First-principles data

* NiCo2Si3 in #123: DFT (PBEsol) volume per atom 10.6 Å³/atom
* Cs2Cu2TiSe4 in #132, at 0.5 GPa: DFT (PBEsol) volume per atom 26.0 Å³/atom [measured: Cs2Cu2TiSe4 (P42/mcm) at ambient pressure: volume = 27.08 Å³/atom (153 K, diffraction)]
* Ba2Sc2CAs2 in P-6m2: DFT (PBEsol) volume per atom 26.5 Å³/atom
* fluorite titanium dioxide: LDA+U volume per atom 9.2 Å³/atom [measured: TiO2 (P42/mnm): volume = 10.41 Å³/atom (diffraction)]
* MgLi2Sn in Fm-3m: DFT (PBE) volume per atom 18.7 Å³/atom
* TaNbRu6 in P4/mmm, -0.8% biaxial strain in the (001) plane: DFT (LDA) volume per atom 13.9 Å³/atom
* Ge2SeTe in P4/mmm, at 1.5 GPa: PET-MAD-S 1.6 (machine-learned potential) volume per atom 24.0 Å³/atom
* silica in #181: DFT (r2SCAN) volume per atom 13.7 Å³/atom [measured: volume = 13.23 Å³/atom (diffraction)]